Calculated properties

tetragonal PtIn₃ (#139) by PET-OMat-S (machine-learned potential) (remark: doubtful: the cell is unstable against strain in DFT) => elastic stiffness coefficient c11 48.57 GPa, elastic stiffness coefficient c12 81.15 GPa, elastic stiffness coefficient c13 51.96 GPa, elastic stiffness coefficient c33 73.60 GPa, elastic stiffness coefficient c44 -12.55 GPa
monoclinic ordered Ba₀.₅Sr₀.₅SnSe₂ (#10) by GGA-PBEsol => volume per atom 30 A^3/atom
MgY2S3 (P-3m1) by GGA-PBEsol => elastic stiffness coefficient c33 136.5 GPa, elastic stiffness coefficient c44 64.97 GPa, Poisson's ratio (Voigt–Reuss–Hill average) 0.271, longitudinal wave speed c_L in a polycrystal 6.042 km s⁻¹, aggregate shear-wave velocity V_S 3.386 km s⁻¹, elastic Debye temperature θ_D 416.6 K
Y2C3N6 (C2/m) by GGA-PBEsol (remark: doubtful) => orientationally averaged effective hole mass (harmonic average) 1.449 m₀
monoclinic ordered PbS₀.₂₅Se₀.₅Te₀.₂₅ (#10) by TPSSh => calculated smallest direct gap 0.629 eV
InGaAl5As7 (R3m) by r²SCAN => elastic stiffness coefficient c13 35.85 GPa, elastic stiffness coefficient c33 147.1 GPa, elastic stiffness coefficient c44 36.93 GPa, Poisson's ratio (Voigt–Reuss–Hill average) 0.256, Vickers hardness H_V from an empirical formula 6.367 GPa, longitudinal wave speed c_L in a polycrystal 5.505 km s⁻¹
monoclinic ordered Cd₀.₄Hg₀.₆S₀.₄Se₀.₆ (#8), (100)-plane biaxial strain: -3.6% by MACE-MPA-0 (machine-learned potential) => volume per atom 28 A^3/atom
monoclinic SrS₄ (#15) by SevenNet-l3i5 (machine-learned potential) => volume per atom 23 A^3/atom
Sn3GeSe4 (R3m) by r²SCAN => ΔH_f -0.3 eV atom⁻¹
Cr3Se4 (R-3) by BEEF-vdW (remark: doubtful: it includes the strain energy of another functional's geometry) => ΔH_f -0.4 eV atom⁻¹
tetragonal K₂CaBr₄ (#139) by MS-B86bl => ΔH_f -1.9 eV atom⁻¹
Ni3Te4 (R-3m), at 10 GPa by HSE => density of states N(E) averaged over approximately E_F ± 0.2 eV 0.503 states/eV per atom
monoclinic Ni₂GaSnAl (#11) by GGA-PBEsol => longitudinal wave speed c_L in a polycrystal 5.383 km s⁻¹, aggregate shear-wave velocity V_S 2.941 km s⁻¹, elastic Debye temperature θ_D 397.4 K
orthorhombic Au₉CuAg₂ (#65), at 8 GPa by EAM (force field) => volume per atom 16 A^3/atom
cubic Y₂Ni₂O₇ (#227) by LDA+U => volume per atom 10 A^3/atom
monoclinic BaSF (#12) by r²SCAN => ΔH_f -3.0 eV atom⁻¹
hexagonal VO (#189) by LAK => magnetization M 0.5 μB/atom
monoclinic ordered Ba₀.₅Sr₀.₅ZrAs₂O₈ (#12) by revPBE0 => calculated band gap E_g 6.3 eV
tetragonal Zr₂IrNi₃Si₄ (#115), (001) biaxial strain, ε_∥ = +1%, ε_⊥ = 0 by DFT-LDA => density of states N(E) averaged over approximately E_F ± 0.2 eV 0.411 states/eV per atom
tetragonal Ca₃W₂N₆ (#139), (001)-plane biaxial strain: +1% by r²SCAN => volume per atom 14 A^3/atom
trigonal TaCr₃Al₂C₂ (#156) by GGA-PBEsol (remark: without LO-TO splitting) => top zone-centre optical mode 707 cm^-1
orthorhombic CuAgPtNiAl₄ (#47) by DFT-LDA => density of states N(E) averaged over approximately E_F ± 0.2 eV 0.216 states/eV per atom
Yb2Sc2O (P4/mmm), at 8 GPa by OFR2 (remark: 4f levels left out) => calculated band gap E_g 0.0 eV
Ca6Si2NF (Fm-3m) by HLE17 => electron effective mass 0.14 m₀
tetragonal ZrNbPd₁₂Sb₂ (#139) by r²SCAN => density of states N(E) averaged over approximately E_F ± 0.4 eV 0.462 states/eV per atom, Hill-averaged shear modulus G_H 61.74 GPa, E_Hill 165.8 GPa, elastic stiffness coefficient c11 226.3 GPa, elastic stiffness coefficient c12 146.9 GPa, elastic stiffness coefficient c13 145.7 GPa
orthorhombic NbRuAl (#38) by GGA-PBEsol => density of states N(E) averaged over approximately E_F ± 0.4 eV 0.893 states/eV per atom
monoclinic WAlO₄ (#12), (001)-plane biaxial strain: +1.2% by r²SCAN => volume per atom 10 A^3/atom; vs observed: unstrained WAlO4 (C2/m): volume = 9.78 Å³/atom (diffraction)
B2 NiHf (Pm-3m) by DFT-LDA (remark: doubtful: it includes the strain energy of another functional's geometry) => E − E(P31m) 4.440 meV atom⁻¹
BaSr3Ti4O12 (Amm2), on the lattice of BaSr3Zr4O12 by r²SCAN => avg. NN distance r_NN 2.092 angstrom, mean distance between the titanium site and the 6 closest atoms 2.079 angstrom
trigonal InScPt₂Ga₂ (#164), at 7.5 GPa by r²SCAN => dilatation ΔV/V -5.598 %
monoclinic MoMn₃B₄ (#6) by PET-OMat-S (machine-learned potential) => Hill-averaged shear modulus G_H 159.4 GPa, E_Hill 392.9 GPa, Poisson's ratio (Voigt–Reuss–Hill average) 0.233, longitudinal wave speed c_L in a polycrystal 8.071 km s⁻¹, aggregate shear-wave velocity V_S 4.764 km s⁻¹, elastic Debye temperature θ_D 755.9 K
CdI2-type SiS2 (P-3m1) by HSE06+D3(BJ) (remark: doubtful: it includes the strain energy of another functional's geometry) => ΔH_f -0.8 eV atom⁻¹; vs observed: SiS2 (Ibam): formation enthalpy = -250.6 kJ/mol, or -0.8658 eV/atom (298 K)